Simulation summary

Crystal & Symmetry & Case & Method & Remark & Result & experimental value \\
\hline
HfTi3Ni4Si4 & P-43m & point defect V_Ti^{0}, 24-site supercell & DFT (r2SCAN) & - & calculated widest gap in the density of states around E_F 0.374 eV; calculated HOMO-LUMO gap 0.000 eV & - \\
elpasolite K2NaCrF6 & - & - & hybrid DFT (HSE06) & - & calculated widest gap in the density of states around E_F 5.892 eV; calculated HOMO-LUMO gap 5.892 eV; maximum local spin moment 2.574 μ_B & - \\
Mg3Cd3S4Te2 & Pm & point defect V_Te^{0} (site 1 of 2), 48-site supercell & hybrid DFT (HSE06) & - & calculated widest gap in the density of states around E_F 2.006 eV; calculated HOMO-LUMO gap 2.006 eV & - \\
CuAu-ordered copper indium sulfide & - & - & HSEsol & - & calculated widest gap in the density of states around E_F 1.184 eV; calculated HOMO-LUMO gap 1.184 eV & CuInS2 (I-42d): band gap = 1.5 eV (optical absorption and thermoreflectance) \\
β-iron disilicide & - & point defect Ru_Fe (site 1 of 2), 1 of 8 replaced & DFT (r2SCAN) & - & calculated widest gap in the density of states around E_F 0.932 eV; calculated HOMO-LUMO gap 0.932 eV & undoped FeSi2 (β, Cmce): band gap = 0.85 eV (direct) \\
MgCdZn2Te4 & Pm & point defect As_Te (next to 1 Cd, 2 Mg and 1 Zn), 6.25% As substitution & DSH & doubtful: the k-mesh, or the interpolation on it, may be too coarse & calculated widest gap in the density of states around E_F 1.787 eV & - \\
Al6PAsSb4 & P1 & point defect P_i^{0}, 48-site supercell & hybrid DFT (HSE06) & - & calculated widest gap in the density of states around E_F 1.085 eV; calculated HOMO-LUMO gap 1.085 eV; net μ_spin per cell 1 μ_B; maximum local spin moment 0.306 μ_B & - \\
Ga6Al2P7Sb & P1 & - & DD-RSH-CAM & - & calculated widest gap in the density of states around E_F 1.448 eV; calculated HOMO-LUMO gap 1.448 eV & - \\
CaCl2 (calcium chloride) & Pbcn & point defect Na_Ca, 1 of 8 replaced & r2SCANh & doubtful: this method may have relaxed the cell to another structure than the given one & calculated widest gap in the density of states around E_F 5.350 eV; calculated HOMO-LUMO gap 1.486 eV; maximum local spin moment 0.448 μ_B & undoped CaCl2 (Pnnm): band gap = 10.5 eV (single crystal, XPS and quantum yield) \\
In2Sn3S7 & P21/m & neutral Sn vacancy (site 2 of 3), 48-atom cell & MS1 & - & calculated widest gap in the density of states around E_F 0.372 eV; calculated HOMO-LUMO gap 0.372 eV & - \\
beta′-MoO3 & P21/c & La substituting for Mo (site 2 of 2), 1 in 8 & DFT-PBEsol & - & calculated widest gap in the density of states around E_F 0.987 eV; calculated HOMO-LUMO gap 0.299 eV & undoped MoO3 (α, orthorhombic): band gap = 3.0 eV (bulk, approximate value) \\
LiBaPO4 (lithium barium phosphate) & Cc & point defect N_O (site 2 of 4), 1 of 24 replaced & hybrid DFT (HSE06) & - & calculated widest gap in the density of states around E_F 3.018 eV; calculated HOMO-LUMO gap 2.545 eV; net μ_spin per cell 1 μ_B; maximum local spin moment 0.549 μ_B & - \\